Simulation summary

| crystal | symmetry | system | observed | method | remark | result |
|---|---|---|---|---|---|---|
| InGa₄N₅ (indium gallium nitride) | I4̄m2 | - | InGa4N5 (alloy, P63mc): band gap 2.66 eV (film, 45 nm, band-edge photoluminescence peak) | GGA-PBEsol | - | calculated electronic band gap 0.98 eV |
| HfGeO₄ | Cmmm | - | - | LDA | doubtful: it includes the strain energy of another functional's geometry | formation energy -2.92 eV/atom |
| LiAgSe | F-43m | - | - | MACE-MPA-0 (machine-learned potential) | - | formation energy -0.56 eV/atom |
| YNiAs (yttrium nickel arsenide) | P6₃/mmc | - | - | r²SCAN | - | volume per atom 18.1 Å³ per atom |
| Na3LiSn2O6 | P1 | - | - | HSE | - | calculated electronic band gap 3.81 eV |
| L10 VPt | - | +3% (100) biaxial strain | - | HSE12s | - | N(E) within ~0.2 eV of E_F 0.477 states/eV per atom; ⟨v_F⟩ 6.499 10⁵ m/s; strain energy 48.14 meV per atom; average in-plane stress (tensile positive) 17.57 GPa |
| D019 Fe₃Ga | - | -1.6% (101̄0) biaxial strain | unstrained Fe3Ga (Pm-3m): volume 12.45 Å³/atom (diffraction) | GGA-PBEsol | - | volume per atom 11.3 Å³ per atom |
| Cd₂Zn₂STe₃ | Pmm2 | - | - | LDA | - | electron effective mass 0.07 mₑ |
| Zn₂SnGe₂O₈ | C2/m | - | - | MACE-MPA-0+D3(BJ) (machine-learned potential) | - | volume per atom 11.3 Å³ per atom |
| Si₃N₂O₃ | Cmcm | - | - | GGA-PBEsol | - | B_0 235 GPa |
| RbTaF₆ (rubidium tantalum fluoride) | Fm3̄m | uniaxially strained by +3% along [111] | - | GGA-PBEsol | - | ε_s 3.6 |
| KNa3Se2 | P-4m2 | - | - | GGA-PBEsol | - | formation energy -1.02 eV/atom |
| NiAg₄Sn intermetallic | C2/m | - | - | r²SCAN | - | lowest zone-centre optic mode frequency (negative when imaginary) 52.35 cm^-1 |
| ZrTa₂Al₄ intermetallic | I4/mmm | - | - | MS-B86bl | doubtful: the average over energy may be far from the value at the Fermi level itself, and can even change the other way | N(E) within ~0.2 eV of E_F 0.322 states/eV per atom |
| Ta₃MoSi₂ (tantalum molybdenum silicide) | Fmm2 | - | - | HSE | - | formation energy -0.57 eV/atom |
| Zr2ZnSi | P4/mmm | - | - | HSE | doubtful: it includes the strain energy of another functional's geometry | formation energy -0.38 eV/atom |
| TaV2C3 | P4/nmm | - | - | PET-OMat-S (machine-learned potential) | - | formation energy -0.49 eV/atom |
| MgZn₄Se₅ (magnesium zinc selenide) | I4̄m2 | -4.5% (001) biaxial strain | - | HISS | - | calculated electronic band gap 3.07 eV |
| SrCa₂Si (strontium calcium silicide) | P4/mmm | keeping the SrCa₂Ga lattice | - | GGA-PBEsol | - | ρ_0λ within the basal plane 18.94 10⁻¹⁶ Ω m²; out-of-plane (c-axis) ρλ product 16.46 10⁻¹⁶ Ω m² |
| pyrite-type PbO₂ | - | - | PbO2 (β, P42/mnm): optical gap 1.7 eV | HISS | - | calculated electronic band gap 0.85 eV |
| Sr₂LaFeO₆ (strontium lanthanum iron oxide) | Fm3̄m | - | - | MACE-MPA-0 (machine-learned potential) | not the ground state | shear modulus (VRH average) 38.63 GPa; Young's modulus (Voigt–Reuss–Hill average) 104.0 GPa; single-crystal elastic constant C11 199.8 GPa; single-crystal elastic constant C12 69.52 GPa; single-crystal elastic constant C44 26.83 GPa; Hill-averaged Poisson ratio 0.346 |
| BaAg₂SnS₄ (barium silver tin sulfide) | I222 | uniaxially strained by -1.2% along [010] | - | GGA-PBEsol | - | strain energy 0.326 meV per atom; longitudinal stress in uniaxial tension (+) or compression (−) -0.364 GPa |
| KBiSSe | R3m | - | - | MS2 | - | calculated direct gap E_g,dir 1.884 eV |
| AlNi | R-3m | - | AlNi (Pm-3m): volume 11.96 Å³/atom (diffraction) | LDA | - | volume per atom 11.8 Å³ per atom |
| Au₃In intermetallic | Pm3̄m | - | Au3In (Pmmn): volume 17.98 Å³/atom (diffraction) | GGA-PBEsol | - | volume per atom 17.9 Å³ per atom |
| TlInS (thallium indium sulfide) | Cmcm | -2.4% biaxial (001) strain at constant perpendicular cell length | - | PET-OMAD-S (machine-learned potential) | - | strain energy 8.286 meV per atom; average in-plane stress (tensile positive) -2.222 GPa |
| MoCo₈ intermetallic | I4/mmm | - | - | GGA-PBEsol | - | lowest zone-centre optic mode frequency (negative when imaginary) 160.3 cm^-1 |
| YBr2Cl | P1 | - | - | LDA | - | directionally averaged hole effective mass (harmonic mean) 0.960 mₑ |
| Cs₂SnF₃Br | I4mm | - | - | SevenNet-0 (machine-learned potential) | - | lowest zone-centre optic mode frequency (negative when imaginary) -116.1 cm^-1 |
| ZrPt₃S₈ (zirconium platinum sulfide) | P3̄m1 | - | - | rev-vdW-DF2 | - | calculated electronic band gap 0.76 eV |
| Mg₃Ta₂NbPt₆ intermetallic | Cmmm | - | - | GGA-PBEsol | - | volume per atom 15.7 Å³ per atom |
| ZrSn₂S₃Se₃ | P3m1 | uniaxially strained by +1.5% along [112̄0] | - | r²SCAN+D3(BJ) | - | unit cell dimension a 3.742 Å; lattice parameter c 18.11 Å; crystal density 4.960 g cm⁻³; average nearest-neighbour interatomic distance 2.611 Å; distance from tin to the closest atom in its first coordination shell 2.584 Å; longest Sn bond length in the first coordination shell 2.697 Å |